LaAu$_4$ (space group I4/mmm, No. 139)
functional: PET-MAD-S 1.6 (machine-learned potential)
volume: 21.6 Å³ per atom

SrRhF$_6$ (space group R-3m, No. 166)
functional: r2SCAN+D3(BJ)
volume: 12.9 Å³ per atom

Mn$_3$Sb$_2$ (space group R-3m, No. 166)
functional: r²SCAN
remark: doubtful
volume: 19.7 Å³ per atom

PtSbSe (space group Pmn2$_1$, No. 31)
functional: GGA-PBEsol
volume: 22.1 Å³ per atom

Hf$_3$ZrN$_3$ (space group R3m, No. 160)
functional: SevenNet-0 (machine-learned potential)
volume: 13.5 Å³ per atom

LaRuCoB$_2$ (space group I-4m2, No. 119)
functional: GGA-PBEsol
volume: 14.2 Å³ per atom

SrNi2Ga2 (space group P4/nmm)
functional: GGA-PBEsol
volume: 17.2 Å³ per atom

Fe$_3$Ni$_2$ (space group Pmna, No. 53)
functional: EAM (force field)
volume: 11.7 Å³ per atom

Ti2PdS6 (space group P-1)
functional: r2SCAN+D3(BJ)
volume: 19.1 Å³ per atom

InGaP2 (space group Pmc21)
functional: PET-MAD-S 1.6 (machine-learned potential)
volume: 22.9 Å³ per atom

Ir$_5$RhPt$_2$Al$_8$ (space group Fmmm, No. 69)
functional: r²SCAN
volume: 13.7 Å³ per atom

Mn$_2$Au$_3$Al (space group P4mm, No. 99)
functional: MACE-MPA-0 (machine-learned potential)
volume: 16.6 Å³ per atom

AgIn$_3$ (space group P-6m2, No. 187)
functional: GGA-PBEsol
volume: 22.9 Å³ per atom

3C-aluminium nitride
functional: r²SCAN
volume: 10.4 Å³ per atom
experiment: AlN (P63mc): volume = 10.43 Å³/atom (diffraction)

ZnGeP2 (space group C2)
functional: GGA-PBEsol
volume: 19.7 Å³ per atom
experiment: ZnGeP2 (I-42d): volume = 20.05 Å³/atom (diffraction)

mercury(II) telluride (space group P4$_2$/mnm, No. 136)
functional: Stillinger-Weber (force field)
volume: 36.3 Å³ per atom
experiment: HgTe (F-43m): volume = 34.01 Å³/atom (diffraction)

ZrSeS (space group Imma, No. 74)
functional: GFN1-xTB (tight binding)
volume: 25.3 Å³ per atom

PbMgAsO$_4$Cl (space group C2/c, No. 15)
functional: SevenNet-l3i5 (machine-learned potential)
volume: 16.4 Å³ per atom

Ga$_2$AlP$_3$ (space group I-4m2, No. 119)
functional: GFN1-xTB (tight binding)
volume: 22.1 Å³ per atom

cubic caesium lead bromide (space group Pm-3m, No. 221)
functional: PET-OMAD-S (machine-learned potential)
volume: 40.5 Å³ per atom
experiment: volume = 40.45 Å³/atom (diffraction)

Ba$_3$Au (space group Cmcm, No. 63)
functional: GGA-PBEsol
volume: 44.5 Å³ per atom

HfNb2MoC4 (space group C2/m)
functional: GGA-PBEsol
volume: 11.0 Å³ per atom

Cs3AuGe4 (space group Pmmn)
functional: r²SCAN
volume: 36.8 Å³ per atom
experiment: volume = 35.69 Å³/atom (diffraction)

Al4NPAs2 (space group I-42m)
functional: PET-MAD-S 1.6 (machine-learned potential)
volume: 18.4 Å³ per atom